Compound  Space group  Case  Theory  Remark  Result  experiment
monoclinic HfO2  P21/c  -2.4% uniaxial strain along [100]  GGA-PBEsol  -  total energy per atom referenced to zero strain 4.760 meV per atom; longitudinal stress in uniaxial tension (+) or compression (−) -5.219 GPa  -
tetragonal AuCu2La  P4/mmm, #123  -  HSE06 hybrid DFT  -  frequency of the lowest Γ-point optical mode (negative values denote imaginary frequencies) -85.63 cm-1  -
MoPt2-type Pt2W  -  -  SevenNet-0 (machine-learned potential)  -  frequency of the lowest Γ-point optical mode (negative values denote imaginary frequencies) 63.34 cm-1  -
tetragonal LiBGeO4  I-4, #82  -  r2SCAN meta-GGA  -  volume 10 Å3/atom  volume 9.99 Å³/atom (diffraction)
orthorhombic lanthanum tantalate  -  biaxial ε∥ = -2.4%, (010) plane  r2SCAN meta-GGA  -  volume 13 Å3/atom  unstrained LaTaO4 (Cmc21): volume 13.72 Å³/atom (diffraction)
hexagonal IrNaTe2  P63/mmc, #194  biaxial ε∥ = +0.75%, (0001) plane  r2SCAN meta-GGA  without LO-TO splitting  highest optical phonon frequency at Γ 177 cm-1  -
rhombohedral MgSn4Se2Te3  R3m, #160  using the Pb4MgSe2Te3 cell parameters  PBEsol+U  -  theoretical band gap 0.2 eV  -
rhombohedral La2MgSiO6  R-3, #148  -  r2SCAN+D3(BJ)  without LO-TO splitting  highest optical phonon frequency at Γ 785 cm-1  -
tetragonal PdTaGe2  P4/nmm, #129  using the TaCuGe2 cell parameters  r2SCAN meta-GGA  -  e-ph resistivity at room temperature (I ∥ ab) 39.39 μΩ cm; c-axis resistivity due to electron-phonon scattering at room temperature 99.76 μΩ cm; electron-phonon coupling constant λ 0.572; electron mean free path at room temperature 5.646 nm  -
cubic hafnium orthosilicate (HfSiO4)  F-43m, #216  -  HSE06 hybrid DFT  doubtful: two programs disagree under PBEsol  theoretical minimum direct band gap 6.359 eV  -
tetragonal Al4Ca  I4/mmm, #139  -  DFT-LDA  -  volume 20 Å3/atom  -
YAgSeTe  R-3m  -  HSE06 hybrid DFT  -  theoretical band gap 2.3 eV  -